Calculations on a Mg-on-Ba antisite in BaMg2P2 (P-3m1) (at the chemical potential limit most favorable to the defect) with r2SCAN+rVV10 with HSE06 band edges (remark: further charges may be stable) yield a midgap formation energy of 0.90 eV.
With r2SCAN with HSE06 band edges, we obtain for a missing Sr atom in orthorhombic SrZrO3 (Pnma) (at the chemical potential limit most favorable to the defect) (remark: further charges may be stable) a ΔE_f(q = +2) with the Fermi energy at the VBM of 2.67 eV, a ΔE_f(q = +1) with the Fermi energy at the VBM of 3.73 eV, a ΔE_f(q = 0) with the Fermi energy at the VBM of 4.32 eV, a ΔE_f(q = -1) with the Fermi energy at the VBM of 4.86 eV and a ΔE_f(q = -2) with the Fermi energy at the VBM of 5.88 eV.
With HSE06, we obtain for an ordered CuGa0.5Al0.5Te2(101) slab (I-42m) (Ga termination above Te, from the bulk band edges) a conduction band minimum below the vacuum level of 4.11 eV.
Calculations on In on S's site in Sc3InS6 (R3) (site 9b at 0.01 0.31 0.1) with r2SCAN with HSE06 band edges (remark: further charges may be stable) yield a no-phonon line energy for hole trapping by the defect in charge state +2 of 1.53 eV, a lattice reorganization energy λ (h⁺ capture, initial q = +2) of 0.46 eV, an average phonon energy ⟨ħω⟩ for hole trapping at a defect of charge +2 of 28 meV, a HR factor S, lower limit (h⁺ capture, charge state +2) of 16.6, a crossing-point barrier for nonradiative multiphonon hole capture by the center in charge state +2 of 0.62 eV and an E_em (radiative h⁺ capture, initial charge +2) of 1.07 eV.
With r2SCAN+rVV10, we obtain for Bi and Sb on each other's sites in BiSb3Te6 (R3m) (charge: 0) a defect formation energy E_form of a closely spaced antisite pair of -0.03 eV.
With HSE06, we obtain for N at the Se position paired with interstitial H in zincblende ZnSe (F-43m) a total magnetic moment in charge state 0 of 0 μ_B.
Calculations on the (001) surface of orthorhombic SrSnO3 (Pnma) (ending in 2 O over O, from the bulk band edges) with HSE06 yield a VBM depth below vacuum of 7.40 eV. When SrSnO3 (Pnma) is measured, the ionisation energy is 7.923 eV (film, 11 nm, in situ UPS).
Calculations on a random solid solution of Zn0.625Cu0.375WO4 (P2/c) with r²SCAN yield a formation energy from the elements of -2.00 eV per atom.
Calculations on a Sr2CaAg2(100) slab (P4/mbm) (Ca termination above Ag and, on the other side, Ag termination above Sr) with r²SCAN yield a mean surface excess energy per unit area of 0.57 J m⁻² and a half the trace of the mean surface stress tensor (tensile positive) of 0.4 N/m.
Calculations on the (101) surface of Na2TiGeO5 (P4/nmm) (ending in half a plane of Na over 2 O) with r²SCAN yield an outward relaxation of surface Na atoms relative to the slab center of -0.32 Å.
Calculations on a native Ag interstitial in AgScS2 (P-3m1) with HSE06 yield an E(+/0) - E_VBM of 1.92 eV and an E_CBM - E(+/0) of 0.01 eV.
Calculations on the (21-30) surface of Rb2PtC2 (P-3m1) (ending in Rb over PtC2, from the bulk band edges) with HSE06 yield a conduction band minimum below the vacuum level of 1.26 eV.
With HSE06, we obtain for B at the Ge position paired with interstitial F in zincblende Si0.5Ge0.5 (modeled as an ordered alloy) (remark: B_Ge–F_i(0) can rearrange into a lower defect; B_Ge–F_i can rearrange into a lower defect; shallow levels aren't counted) a highest stable q of 0 e.
Calculations on a native O interstitial in La2Zr2O7 (C2/m) with r2SCAN with HSE06 band edges (remark: further charges may be stable) yield an E(0/2−) - E_VBM of 2.69 eV and an E_CBM - E(0/2−) of 2.95 eV.
Calculations on an ordered Cd0.875Zn0.125Te(210) slab (F-43m) (a half-occupied layer of Cd termination above Te) with r2SCAN+rVV10 yield a mean surface excess energy per unit area of 0.57 J m⁻², an occupied surface-state level above the bulk VBM of 0.71 eV and a half the trace of the mean surface stress tensor (tensile positive) of 0.2 N/m.
With HSE06, we obtain for a Ca9Sn3O2(01-12) slab (P-3m1) (a half-occupied layer of Ca termination above Ca3Sn3O2, from the bulk band edges) a VBM depth below vacuum of 2.14 eV.
Calculations on the (010) surface of BN (Fmm2) (ending in BN over BN, from the bulk band edges) with r2SCAN+rVV10 yield a conduction band minimum below the vacuum level of 1.97 eV. In the lab, BN (cubic, F-43m) shows an electron affinity of -0.3 eV.
With HSE06, we obtain for Ga_i diffusion in zircon-type HfSiO4 (triply positive) a [0 0 1] migration barrier of 0.33 eV.
With r2SCAN+rVV10, we obtain for Ba6Au2Zn (Fmmm) a layer thickness z_max − z_min from atomic coordinates of 3.82 Å, an interlayer d-spacing of the bulk of 7.54 Å and a distance of closest approach between atoms of different layers of 4.70 Å.
Calculations on the (001) surface of Gd2GeO5 (Pnma) (ending in O over Gd, from the bulk band edges) with r²SCAN yield a VBM depth below vacuum of 5.58 eV.
With r²SCAN, we obtain for a WCo3(010) slab (Pmmn) (WCo termination above 2 Co) an electron work function of 4.37 eV.
Calculations on the (010) face of Mn2VO3(PO4) (Cm) (Mn termination above O) with r2SCAN+U yield a local magnetic moment of the topmost Mn atoms of 4.03 μ_B.
Calculations on a WO3(001) slab (P21/c) (O termination above WO2) with r²SCAN yield an occupied surface-state level above the bulk VBM of 0.19 eV, an empty surface state depth below E_C of 0.70 eV and a direction-averaged surface stress (tensile positive) of 1.3 N/m.
With r²SCAN, we obtain for a CeCoAl(001) slab (C2/m) (Ce termination above CoAl) a direction-averaged surface stress (tensile positive) of 2.1 N/m.